{"formula": "ZrCl₄", "sg": "P2/c", "xc": "LDA", "atomic volume [Å³/atom]": 24.8, "lab value": "volume 27.82 Å³/atom (diffraction)"}
{"formula": "HgNiF₃", "sg": "Pm-3m", "case": "opposite spins on successive (110) layers", "xc": "LDA", "atomic volume [Å³/atom]": 11.9}
{"formula": "NbMo₃S₄Se₄", "sg": "P3m1", "xc": "PBE+D3(BJ)", "atomic volume [Å³/atom]": 18.7}
{"formula": "Hf₂PbBaO₆", "sg": "Amm2", "xc": "PBE", "atomic volume [Å³/atom]": 14.7}
{"formula": "InMo₃Te₃", "sg": "P6₃/m", "xc": "PET-OMAD-S (machine-learned potential)", "atomic volume [Å³/atom]": 24.7}
{"formula": "CoFePt3Ni3", "sg": "P-4m2", "xc": "PET-OMat-S (machine-learned potential)", "atomic volume [Å³/atom]": 12.9}
{"formula": "Au₂Ba₂CS", "sg": "P-6m2", "xc": "r²SCAN", "atomic volume [Å³/atom]": 23.9}
{"formula": "α-WC", "xc": "r²SCAN", "atomic volume [Å³/atom]": 10.4, "lab value": "volume 10.38 Å³/atom (300 K, diffraction)"}
{"formula": "B2NP", "sg": "P-6m2", "xc": "LDA", "atomic volume [Å³/atom]": 11.9}
{"formula": "GeSiO₄", "sg": "P2", "case": "-0.5% [001] uniaxial strain", "xc": "rigid-ion Morse (force field)", "atomic volume [Å³/atom]": 14.3}
{"formula": "Zr₂HfSi₃C₆", "sg": "P31m", "xc": "MACE-MPA-0 (machine-learned potential)", "atomic volume [Å³/atom]": 13.3}
{"formula": "Zn₃Mg₃SSe₅", "sg": "Cm", "xc": "r²SCAN", "atomic volume [Å³/atom]": 23.8}